DFT results

FeLaSrO4 [#123] by r2SCAN+U -> heat of formation -2.87 eV atom⁻¹
Y3SbTe3 [#160] by HSE06 -> theoretical VBM–CBM gap 0.71 eV
In2BaAs2 [#10] by r2SCAN+rVV10 -> heat of formation -0.81 eV atom⁻¹
Li3As [#225] by r2SCANh -> magnetization M 0.00 μB/atom
CrCo3AgS5 [#160] by r2SCAN -> max. atomic moment 2.74 Bohr magnetons, magnetization 0.00 T, ferromagnetic stabilization energy relative to the lowest competing magnetic order -122.6 meV per magnetic atom
C15 PbAu2 by r2SCAN -> mean atomic volume 21.7 Å³/atom; vs measured: volume = 20.75 Å³/atom (diffraction)
IrSn2TlS6 [#193] by r2SCAN -> heat of formation -0.59 eV atom⁻¹
B2O3 [#37] by r2SCAN -> heat of formation -2.50 eV atom⁻¹; vs measured: B2O3 (phase not stated): formation enthalpy = -1273.5 kJ/mol (298.15 K)
Al2TeS2 [R3m] by HSEsol -> heat of formation -0.89 eV atom⁻¹
BeCs2SiS4 [#44] by PBE -> mean atomic volume 30.0 Å³/atom
AgCs3Te [#156] by HSE06 -> theoretical direct band gap 2.39 eV
double perovskite TaLuBa2O6 by HSE06, on the structure from r2SCAN -> ε∞ (HSE06) 4.10
Lu2NiSn6 [Cmmm] by r2SCAN -> magnetization M 0.00 μB/atom
TiRhPd2 [P4/mmm] by r2SCAN -> modulus of elasticity in shear 99 GPa, Young's modulus (Y) 257 GPa
LuNaTe2 [#141] by r2SCAN+rVV10 -> heat of formation -1.43 eV atom⁻¹
WVNaO6 [#143] by PBEsol -> magnetization M 0.00 μB/atom
AuKI2 [#62] by r2SCAN+rVV10 -> calculated density 5.49 g/cc, energy relative to competing phases 59 meV/atom, E_coh 2.73 eV atom⁻¹
HfCrS3 [#33] by r2SCAN -> calculated density 5.60 g/cc, energy relative to competing phases 127 meV/atom, E_coh 5.06 eV atom⁻¹
RbB2F7 [#5] by r2SCAN0 -> mean atomic volume 15.8 Å³/atom
MoCrY2O6 [#14] by r2SCAN -> heat of formation -3.00 eV atom⁻¹
TeSe2 [#5] by diffusion Monte Carlo on cohesion (with LDA's fixed nodes) -> E_coh (DMC) 2.44 eV atom⁻¹
MnRh2Si [#225] by r2SCAN -> max. atomic moment 3.82 Bohr magnetons, magnetization 1.11 T, magnitude of the spin polarization at the Fermi level 85 %
Ag4La4O9 [#8] by r2SCAN -> magnetization M 0.00 μB/atom
Cu2TiMg3 [#129] by r2SCAN -> mean atomic volume 16.9 Å³/atom
IrOsTa [#194] by r2SCAN -> mean atomic volume 15.3 Å³/atom
RbCsTe2 [#26] by HSE06 -> theoretical VBM–CBM gap 1.76 eV
TiZrSi [#129] by r2SCAN -> heat of formation -0.83 eV atom⁻¹
Ta2Hf3Mn2O13 [#8] by PBE -> heat of formation -2.77 eV atom⁻¹
TaSr2Na3O6 [#12] by HSE06 -> theoretical VBM–CBM gap 5.25 eV
HfCs2Te3 [#15] by r2SCAN+rVV10 -> modulus of elasticity in shear 5.3 GPa, Young's modulus (Y) 14.5 GPa
Hf3Te2 [#139] by PBE -> mean atomic volume 26.2 Å³/atom
Ta2SrO6 [#162] by r2SCAN -> modulus of elasticity in shear 47 GPa, Young's modulus (Y) 122 GPa